Computed values

compound & symmetry & case & functional & remark & result & observed \\
\hline
LaSb2O4I & P4/mmm & - & DFT-HSE06 & - & cell volume per atom 18 A^3/atom & - \\
BiSb3Se6 & P21/m & - & DFT-HSE06 & - & E$_{form}$ -0.3 eV/atom & - \\
EuRu$_{2}$Si$_{2}$ & I4/mmm, No. 139 & - & DFT-PBEsol & - & incompressibility 128 GPa & - \\
Mg$_{2}$Zr$_{2}$Zn & - & thin film exposing the (001) face, ~10 Å thick, indexed on the ordered crystal's axes & vdW-DF2 & - & D(E) averaged from about 0.2 eV below to about 0.2 eV above E$_{F}$ 0.940 states/eV per atom & - \\
Zn2NBr & Pna21 & (100) surface, 9.3 Å film & HISS+SOC & - & theoretical band gap 3.4 eV & bulk Zn2NBr (Pna21): band gap = 3.28 eV \\
Nb2MnSi2 & P4/mbm & (100) surface, 12.6 Å film & DFT-r2SCAN & not the ground state & D(E) averaged from about 0.2 eV below to about 0.2 eV above E$_{F}$ 0.532 states/eV per atom; degree of spin polarisation around E$_{F}$ 11.76 %; largest local magnetic moment (spin contribution) 3.875 Bohr magnetons & - \\
Y$_{3}$RuGa$_{3}$Ge$_{2}$ & P31m, No. 157 & - & r²SCAN+rVV10 & - & D(E) averaged from about 0.4 eV below to about 0.4 eV above E$_{F}$ 0.295 states/eV per atom & - \\
RbLiAg2Br4 & I222 & - & DD-RSH-CAM & - & theoretical largest E$_{g}$ near the Fermi energy 4.204 eV; theoretical highest occupied to lowest unoccupied eigenvalue gap 4.204 eV & - \\
ordered TiCl$_{1.5}$Br$_{1.5}$ & P$\bar{6}$2m, No. 189 & neutral Br-site vacancy (V$_{Br}$), 24-site supercell, all Δμ = 0 relative to the elemental phases & r²SCAN+rVV10 & doubtful: it includes the strain energy of another functional's geometry & E$_{form}$ 3.3 eV & - \\
AlYO$_{3}$ & C2/m, No. 12 & - & DFT-HSE06 & - & theoretical band gap 5.7 eV & - \\
BaY$_{2}$Ag$_{3}$ (110) & P4/mmm, No. 123 & 7.9 Å thick film & r²SCAN+rVV10 & - & D(E) averaged from about 0.2 eV below to about 0.2 eV above E$_{F}$ 1.024 states/eV per atom & - \\
Fe$_{3}$CoPt$_{4}$ & P4/mmm, No. 123 & - & WC & - & theoretical band gap 0.0 eV & - \\
TiMo$_{4}$ & R$\bar{3}$m, No. 166 & substitutional Ta impurity at the Ti site (Ta$_{Ti}$), 1 of 7 replaced & rMS-RPBEl & - & D(E) averaged from about 0.4 eV below to about 0.4 eV above E$_{F}$ 0.552 states/eV per atom & - \\
Ag$_{2}$Al$_{2}$SeS$_{3}$ & C2, No. 5 & - & DFT-PBEsol & - & average electron effective mass 0.19 m₀ & - \\
CaCoNi$_{2}$Ga$_{4}$ (11$\bar{2}$0) & R$\bar{3}$m, No. 166 & 10.0 Å thick film & DFT-r2SCAN & - & average nearest-neighbor distance 2.473 Å; film thickness t from the outermost nuclear positions 8.311 Å; minimum interatomic distance 2.354 Å & - \\
Ti2Te & I4/mmm & - & PET-MAD-S 1.6 (machine-learned potential) & - & E$_{form}$ -0.5 eV/atom & - \\